Simulation summary

hexagonal HfZrN$_2$ [P$\bar{6}$m2] / GGA-PBEsol / energy of formation: -1.9 eV/atom
CdCu3O4 [P3m1] / AM05 / energy of formation: -0.5 eV/atom
alpha-Ti [P6$_3$/mmc], uniaxial strain ∥ [11$\bar{2}$0]: +3% / GGA-PBEsol / volume: 17 Å³/atom; vs expt.: unstrained Ti (P63/mmc): volume 17.64 Å³/atom (diffraction)
trigonal Cu$_4$S$_3$Se [P3m1] / PET-OMAD-S (machine-learned potential) / volume: 17 Å³/atom
cubic KBr [Fm$\bar{3}$m], lattice fixed to that of KCl / GGA-PBEsol / mean electronic relative permittivity: 2.811 / long-wavelength refractive index (mean over directions): 1.677 / birefringence (extraordinary less ordinary index): 0.000; vs expt.: unstrained KBr (Fm-3m): electronic permittivity 2.34, refractive index 1.527 (at 9724 nm, 295.15 K)
orthorhombic Cd$_4$SSe$_2$Te [Pmm2], uniaxial strain ∥ [010]: +1% / optB88-vdW / volume: 30 Å³/atom
NiCu3 [R-3m], +2% biaxial strain in the (0001) plane / CHGNet 0.3.0 (machine-learned potential) / volume: 12 Å³/atom
GeBi4Te7 [P-3m1], -2.25% uniaxial strain along [1-100] / GLLB-SC / calculated band gap: 0.9 eV; vs expt.: unstrained GeBi4Te7 (P-3m1): band gap 0.21 eV (electrical resistivity)
Al3BN4 [P-43m], +3.6% biaxial strain in the (001) plane / HSE06@PBE / calculated band gap: 4.2 eV
hexagonal LiAlPI [P6$_3$mc], +1% isotropic strain within the (0001) plane / GGA-PBEsol / volume: 26 Å³/atom
InGaAs2 [P3m1] / PET-MAD-S 1.6 (machine-learned potential) / lowest optical phonon at the zone centre (negative if imaginary): 54.09 cm⁻¹
rhombohedral AgBiSeTe [R3m] / GGA-PBEsol / mean electron mass: 0.35 m_e
Ba2HfZrO6 [Fm-3m] / GGA-PBE (remark: doubtful) / hole mass (harmonic mean over directions): 1.218 m_e
trigonal TiMo$_3$C$_4$ [P3m1] / PET-OMat-S (machine-learned potential) / shear modulus (Hill average): 55.68 GPa / Young's modulus (Hill average): 152.7 GPa / elastic constant C11: 333.1 GPa / elastic constant C12: 287.8 GPa / elastic constant C13: 94.33 GPa / elastic constant C33: 254.2 GPa
tetragonal WNbAl$_6$ [P4/mmm] / GGA-PBEsol / energy of formation: -0.3 eV/atom
rhombohedral SnSi$_4$C$_5$ [R3m], (10$\bar{1}$0) biaxial strain, ε$_∥$ = +1.5%, ε$_⊥$ = 0 / PBE+D3(BJ) / calculated smallest direct gap: 2.459 eV
B20 MnSi, -2.25% isotropic strain within the (001) plane / PET-OMat-S (machine-learned potential) / volume: 11 Å³/atom; vs expt.: unstrained MnSi (P213): volume 11.82 Å³/atom (diffraction)
HfGeN2 [P4/mmm] / MS2 (remark: doubtful: it includes the strain energy of another functional's geometry) / energy of formation: -0.5 eV/atom
bcc Co / GGA-PBE / net moment: 1.8 μB/atom; vs expt.: saturation moment per atom 1.41 μB (bcc)
monoclinic HfPtTe$_4$ [P2/m] / r2SCAN+rVV10 / density of states within about 0.2 eV of the Fermi level: 0.271 states/eV per atom
tetragonal Mg$_2$InSbO$_2$ [I4/mmm], at a pressure of 4 GPa / r²SCAN / lattice constant a: 3.982 Å / lattice constant c: 11.85 Å / density: 5.607 g/cm³ / mean distance to the nearest neighbour: 2.248 Å / mean distance from the In site to its 2 nearest neighbours: 2.487 Å
orthorhombic HfTiSi$_2$ [Pmc2$_1$], +2% isotropic strain within the (001) plane / GGA-PBE / longest distance from Ti to its first shell of neighbours: 2.806 Å / strain normal to the (001) plane: -1.659 %
TiCu [P4/nmm] / DFT-LDA (remark: without LO-TO splitting) / top optical phonon: 316 cm-1
tetragonal ZnO [P4/mmm], -3% isotropic strain within the (001) plane / LDA+U / energy relative to the unstrained cell: 52.81 meV/atom / mean in-plane stress, positive in tension: -21.34 GPa